Calculated properties

1. Sr2GaGeP (space group P21/m): r2SCANh net magnetization 0.00 Bohr magnetons per atom
2. Ag2CaZn3 (space group #191): r²SCAN net magnetization 0.00 Bohr magnetons per atom
3. CaCu2O8V2 (space group #14): r2SCAN+U (remark: the magnetic order is undecided) net magnetization 0.00 Bohr magnetons per atom
4. Ca10InNb5O24 (space group #1): HSE net magnetization 0.00 Bohr magnetons per atom
5. O3SbTl (space group #148): rev-vdW-DF2 net magnetization 0.00 Bohr magnetons per atom
6. Fe5Pd (space group #123): r²SCAN (remark: the magnetic order is undecided) net magnetization 2.41 Bohr magnetons per atom
7. Ag2CdSiO4 (space group I-4): r²SCAN net magnetization 0.00 Bohr magnetons per atom
8. CuO3Ta (space group #167): r2SCANh net magnetization 0.00 Bohr magnetons per atom
9. Na3Ba2Si2 (space group Cmmm): r²SCAN net magnetization 0.00 Bohr magnetons per atom
10. Ca2Hf7O16 (space group #148): HSE net magnetization 0.00 Bohr magnetons per atom
11. zinc-blende gallium(III) antimonide: HSE net magnetization 0.00 Bohr magnetons per atom
12. AlCNSi (space group #29): r²SCAN net magnetization 0.00 Bohr magnetons per atom
13. Bi2Sn3Se6 (space group R-3m): r2SCAN+rVV10 net magnetization 0.00 Bohr magnetons per atom
14. Ca3Ga11 (space group #71): r2SCAN+rVV10 net magnetization 0.00 Bohr magnetons per atom
15. F2Li5 (space group #166): r2SCAN+rVV10 net magnetization 0.00 Bohr magnetons per atom
16. ordered ZnSe0.75S0.25 (space group #121): r2SCAN+rVV10 net magnetization 0.00 Bohr magnetons per atom
17. GdTiO3 (space group Pnma): r2SCAN+rVV10 net magnetization 1.20 Bohr magnetons per atom; vs experimental value: saturation moment per atom = 1.2 μB (single crystal, magnetometry)
18. TaNbReB4 (space group Imm2): r²SCAN (remark: the magnetic order is undecided) net magnetization 0.03 Bohr magnetons per atom
19. Ag2AlInTe4 (space group #82): rev-vdW-DF2 net magnetization 0.00 Bohr magnetons per atom
20. orthorhombic perovskite calcium manganese oxide: r²SCAN net magnetization 0.00 Bohr magnetons per atom
21. ordered Y2Te0.5S2.5 (space group #12): r²SCAN net magnetization 0.00 Bohr magnetons per atom
22. ordered Mg0.5Hg0.5Te (space group #122): r2SCAN+rVV10 net magnetization 0.00 Bohr magnetons per atom
23. O3TeZn4 (space group #121): r²SCAN net magnetization 0.00 Bohr magnetons per atom
24. ZnGaPS (space group Pmn21): r²SCAN net magnetization 0.00 Bohr magnetons per atom